ZnTe (space group P6422) (-2.4% biaxial strain in the (11-20) plane) was studied in DFT-HSE06, where its atomic volume equals 25.4 Å³ per atom. Experiment gives unstrained ZnTe (F-43m) a volume of 28.22 Å³/atom (diffraction).
Within DFT (LDA), SnBeNa2P2 (space group P3m1, no. 156) is found to have a formation enthalpy of -0.38 eV atom⁻¹.
lutetium(III) iodide (space group P6_3/m, no. 176) was studied in HSE06+D3, where its calculated band gap E_g equals 3.34 eV. When LuI3 (R-3) is measured, the band gap is 4.2 eV.
BaVS3 (space group Pm-3m) (at 4 GPa) was studied in rev-vdW-DF2 (remark: doubtful), where its magnetization M equals 0.06 μB per atom.
Pt2Si3 (space group P6_3/mmc, no. 194) was studied in DFT-HSE06 (remark: doubtful: it includes the strain energy of another functional's geometry), where its formation enthalpy equals -0.61 eV atom⁻¹.
MnAg2KO3 (space group Pnma, no. 62) was studied in PBE+U, where its atomic volume equals 15.9 Å³ per atom.
GaCdAgTe2Se (space group Cc, no. 9) ((100) biaxial strain, ε = +3%) was studied in DFT-HSE06, where its atomic volume equals 31.4 Å³ per atom.
CuCo (space group P4/nmm, no. 129) (pressure: 10 GPa) was studied in DFT-r2SCAN, where its calculated band gap E_g equals 0.00 eV.
Within RPA@r2SCAN, Ir4BSi (space group C2/m, no. 12) is found to have a formation enthalpy of -0.16 eV atom⁻¹.
Within DFT (LDA), YLiO2 (space group P63/mmc) is found to have an electron effective mass of 0.51 m_0.
Within DFT-r2SCAN, AlGa2Ag3SeS5 (space group P1, no. 1) is found to have a unit-cell parameter a of 5.786 Å, a unit-cell edge length b of 5.788 Å, a cell length c of 16.20 Å, a crystallographic density D_x of 4.608 g/cm³ and a mean nearest-neighbour distance of 2.351 Å.
Within DFT-HSE06, Gd2S3-type yttria (-3% [010] uniaxial strain) is found to have a unit-cell parameter a of 5.988 Å, a unit-cell edge length b of 3.205 Å, a cell length c of 13.05 Å, a crystallographic density D_x of 5.986 g/cm³, a mean nearest-neighbour distance of 2.241 Å and a shortest O nearest-neighbour distance of 2.190 Å. As measured, unstrained Y2O3 (Ia-3) has a density of 5.01 g/cm³ (theoretical density).
Within rSCAN, Ag3AsSe4 (space group P-43m, no. 215) is found to have an atomic volume of 26.1 Å³ per atom.
Within PET-OMat-S (machine-learned potential), YbAu2 (space group P6/mmm) is found to have an atomic volume of 21.1 Å³ per atom. In experiments on YbAu2 (I4/mmm), the volume is 19.54 Å³/atom (diffraction).
C6H2Cl2O4 (space group P2_1/c, no. 14) was studied in DD-r2SCANH, where its calculated band gap E_g equals 3.39 eV.
GaIn4P4Sb (space group Imm2, no. 44) was studied in GAM, where its compression modulus equals 52 GPa.
In2PAs (space group Pm, no. 6) was studied in DFT-r2SCAN, where its formation enthalpy equals -0.38 eV atom⁻¹.
Within DFT-r2SCAN, Al2BiLaO6 (space group P4/mmm, no. 123) is found to have a formation enthalpy of -2.97 eV atom⁻¹.
Within DFT-PBEsol, BiNa2LaS4 (space group P-1, no. 2) (-3% uniaxial deformation along [001], cell otherwise fixed) is found to have a calculated band gap E_g of 2.40 eV.
Within DFT-r2SCAN, YbLaH2O4 (space group Pm, no. 6) ((100) biaxial strain, ε = -0.8%) (remark: 4f levels left out) is found to have a median photon energy hν for optical transitions of 10.31 eV, an E_strained − E_unstrained of 1.004 meV/atom and a direction-averaged in-plane stress σ_ip (positive for tension) of -1.466 GPa.
Within HSE12s, Fe4Co4SiGe3 (space group Pm) is found to have a calculated band gap E_g of 0.00 eV.
Within PBEsol+D3(BJ), Ga7AlTeSe7 (space group P3m1) is found to have a reciprocal of the direction-averaged inverse hole effective mass of 0.266 m_0.
Within EAM (force field), C14 TaCo2 (space group P63/mmc) (+3% uniaxial strain along [11-20]) is found to have an atomic volume of 13.1 Å³ per atom. Experimentally, unstrained TaCo2 (Fd-3m) has a volume of 12.59 Å³/atom (diffraction).
Ru5Cu3Ni (space group Imm2, no. 44) ((001) biaxial strain, ε = +0.5%) was studied in MACE-MPA-0 (machine-learned potential), where its atomic volume equals 13.0 Å³ per atom.